When Ru is calculated with r²SCAN, with independent particles, the film k at 193 nm is 2.73, the refractive index n of the film at 193 nm is 0.75 and the layer thickness d (OD = 3, λ = 193 nm) is 41 nm.
When AgZn2BO4 [I-42m, #121] is calculated with r²SCAN, the mean atomic volume is 10.4 A^3/atom.
When CaYMg [P4/nmm, #129] is calculated with r²SCAN, the mean atomic volume is 32.7 A^3/atom.
When a (100) slab of MgHg3S4 [P-43m, #215] is calculated with r²SCAN, the γ_surf is 0.22 J m-2.
When GdTaO4 [P2/c, #13] is calculated with r²SCAN, the rigidity modulus is 74 GPa and the E is 193 GPa.
When ZrTaC2 [R-3m, #166] is calculated with linear response in r²SCAN, the EPC constant λ is 0.58.
When MgPt7 [Fm-3m, #225] is calculated with r²SCAN, the ξ_0 (clean limit, r2SCAN) is 778 nm, the r2SCAN London penetration depth λ_L in the clean limit is 34 nm, the λ⟨ω²⟩ (r2SCAN) is 77 meV² and the α²F-weighted log-average phonon energy from r2SCAN is 11.3 meV.
When ZnAl2GeN4 [I-42m, #121] is calculated with PBEsol, with HSE06's band energies, the momentum scattering time of holes is 35 fs, the c-axis hole mobility (tetragonal, trigonal or hexagonal crystal) is 46 cm²/(V s), the full-matrix-element hole mobility along the axis where it is largest is 56 cm²/(V s), the magnitude of the Seebeck coefficient at a hole concentration of 10¹⁸ cm⁻³ in that model is 590 uV/K, the hole DOS effective mass from the HSE06 band structure is 3.06 m_0 and the ab-plane electron mobility μ_e for tetragonal, trigonal or hexagonal symmetry is 980 cm²/(V s).
We ran revTPSS on CaMgNi4 [F-43m, #216] and found that its mean atomic volume is 13.7 A^3/atom.
In the lab, Ca2GeO4 (I4/mmm) shows a density of 4.42 g/cm³ (K2NiF4 type, 298 K, X-ray density, X-ray powder diffraction). When K2NiF4-type Ca2GeO4 [I4/mmm, #139] is calculated with r²SCAN0, the calculated minimum vertical gap between the valence and conduction bands is 7.14 eV, the crystallographic density D_x is 4.50 g/cm³ and the energy relative to the most stable decomposition products is 97 meV atom⁻¹.
When a (111) slab of CuBe2GaSe4 [I-42m, #121] is calculated with r²SCAN (remark: may be polar), the γ_surf is 0.68 J m-2.
In experiments on HfO2 (phase not stated), the electronic permittivity is 4 (from refractive index squared). When cotunnite HfO2 [Pnma] is calculated with r²SCAN, the electronic part of the relative permittivity at the r²SCAN level is 5.32.
We ran r²SCAN+rVV10 on a (210) slab of alpha-KNO3 and found that its γ_surf is 0.25 J m-2.
We ran Boltzmann equation in r²SCAN on Zn3BeS4 [I-42m] (temperature: 300, grain: 20) and found that its direction-averaged lattice contribution to the thermal conductivity at 300 K from Boltzmann transport theory at the r2SCAN level is 18.81 W/(m K), its smallest principal value of the lattice thermal conductivity tensor at 300 K from the Boltzmann transport equation with r²SCAN is 18.43 W/(m K), its κ_L anisotropy (max/min) at 300 K from the r²SCAN phonon BTE is 1.06, its average phonon linewidth-to-frequency ratio at 300 K from the Boltzmann transport equation with r2SCAN is 0.75 %, its fraction of the phonon thermal conductivity carried by interband tunneling at 300 K (r2SCAN BTE) is 0.55 % and its mean phonon thermal conductivity κ_ph at 300 K and 20 nm grain size calculated with the r2SCAN functional is 2.91 W/(m K).
We ran HSE on K8Bi2Te [Immm, #71] and found that its mean atomic volume is 42.2 A^3/atom.
When a (001) slab of SnSe [I4mm, #107] is calculated with r²SCAN+rVV10 (remark: may be polar), the γ_surf is 0.35 J m-2.
When antiperovskite Mn3NiN is calculated with r²SCAN, the bulk modulus is 137 GPa.
Experiment gives CuGaO2 (R-3m) a bulk modulus of 202 GPa (delafossite, powder). When delafossite CuGaO2 is calculated with r²SCAN+U, the bulk modulus is 172 GPa.
When ThHf2Co9 [R-3m, #166] is calculated with r²SCAN, the mean atomic volume is 13.8 A^3/atom.
We ran r²SCAN on a (231) slab of MnAl4 [I4/m, #87] and found that its workfunction is 4.14 eV.
When Ba3MgO [Pm-3m] is calculated with r²SCAN, the maximum magnetic moment on an individual atom is 0.29 μB, the magnetisation μ_0M is 0.00 T, the magnitude of the spin polarization at the Fermi level is 0.00 % and the min(E_non-FM) − E_FM is -19 meV per magnetic atom.
We ran r²SCAN+rVV10, for the best-conducting or the mean polarisation on Zr5InBi3 [P63/mcm, #193] (remark: above a zero of ε1 at 0.43 eV that is too damped to count) and found that its energy ħω_pl of the lowest plasma resonance (highest-conductivity or mean polarisation) is 16.46 eV.
When Pr2Pt3Si5 [Ibam, #72] is calculated with r²SCAN, the rigidity modulus is 73 GPa and the E is 188 GPa.
We ran r²SCAN on MoPt2 [Immm] and found that its crystallographic density D_x is 17.81 g/cm³, its energy relative to the most stable decomposition products is -70 meV atom⁻¹, its cohesive energy is 6.03 eV atom⁻¹ and its total density of states (TDOS) at E_F is 0.60 per eV per atom.
We ran r²SCAN on CuHg2InSe4 [I-42m, #121] (temperature: 300) and found that its fractional four-phonon contribution to the inverse lifetime of heat-carrying phonons at 300 K from Boltzmann transport theory at the r2SCAN level is 35.4 % and its phonon mean free path at 50% cumulative lattice thermal conductivity at 300 K (BTE, r2SCAN) is 14.0 nm.
When Sc6Se2S3 [C2/m, #12] is calculated with r²SCAN, the rigidity modulus is 45 GPa and the E is 114 GPa.
We ran r²SCAN+rVV10 on Mg3CdS4 [Pmn21, #31] and found that its maximum thickness-mode coupling k_t² for longitudinal bulk acoustic waves is 5.3 %, its d_33,max is 11.8 pC/N, its piezoelectric coefficient e_33 along the direction of its maximum is 0.57 C/m², its maximum e31,f is 0.55 C/m², its g_33,max is 160.6 mV m/N and its largest ratio of the squared effective piezoelectric coefficient e31,f to the absolute permittivity is 4.5 GPa.
When La4As3S [Cmmm, #65] is calculated with r²SCAN+rVV10, the polarised reflectance contrast ΔR at 1550 nm is 0 points.
When CaSc2Te4 [C2/m, #12] is calculated with r²SCAN, the mean atomic volume is 32.2 A^3/atom.
We ran MPB, on r²SCAN+rVV10 with the gap of HSE06 on TlIBr2 [R-3m] and found that its smallest distance between the centers of two waveguides for 1310 nm light is 1500 nm.
We ran r²SCAN on SrGe2O5 [Cmce, #64] and found that its lattice thermal conductivity along the most conductive direction at 300 K (BTE, r2SCAN) is 4.74 W/(m K).
We ran Meep, on r²SCAN with the gap of HSE06 on La2ZnFeO6 [C2/m, #12] and found that its wire-grid PER at 193 nm is 15.6 dB and its wire-grid transmission for the passed polarisation at 193 nm is 43 %.